Simulation summary

Task: estimate the GGA-PBEsol result for rhombohedral InCuSi₂O₆ (R3) (+0.5% biaxial strain in the (0001) plane).
Answer: cell volume per atom 9.9 Å^3/atom

Q: What does r2SCAN+D3(BJ)-ATM give for orthorhombic AlGa₆AsSb₆ (Imm2)?
A: The cell volume per atom is 27.6 Å^3/atom.

Q: What does r2SCAN meta-GGA give for trigonal CoNiK₂H₆ (P-3m1)?
A: The cell volume per atom is 12.4 Å^3/atom.

Q: What does DFT-LDA give for tetragonal Pd₅Pt₂Fe₃ (P4/mmm) (remark: doubtful)?
A: The cell volume per atom is 13.5 Å^3/atom.

Q: What does PET-OMat-S+D3(BJ) (machine-learned potential) give for Ba2BiTaO6 (C2/m)?
A: The cell volume per atom is 15.9 Å^3/atom.

Q: What does r2SCAN-L give for cubic BiSnSrBaO₆ (F-43m)?
A: The cell volume per atom is 15.3 Å^3/atom.

Q: What does GGA-PBEsol give for orthorhombic SnY₄PTe₂ (Imma) (C2/m order with 62% unlike pairs)?
A: The cell volume per atom is 26.9 Å^3/atom.

Q: What does r2SCAN+rVV10 give for tetragonal Ti₂SiPTe₂ (P-4m2)?
A: The cell volume per atom is 20.2 Å^3/atom.

Q: What does r2SCAN meta-GGA give for BiTlF6 (Fm-3m) (-1.2% uniaxial strain along [001])?
A: The cell volume per atom is 21.4 Å^3/atom.

Q: What does GGA-PBEsol give for Fe3Si (Fm-3m) (-2.4% uniaxial strain along [001])?
A: The cell volume per atom is 10.5 Å^3/atom.
Measurements on unstrained Fe3Si (Fm-3m) find a volume of 11.24 Å³/atom (diffraction).

Q: What does r2SCAN+rVV10 give for hexagonal HfSSe (P6₃mc) (-0.75% uniaxial strain along [1-100])?
A: The cell volume per atom is 23.9 Å^3/atom.

Q: What does GAM give for tetragonal PbYBa (I4/mmm)?
A: The cell volume per atom is 41.1 Å^3/atom.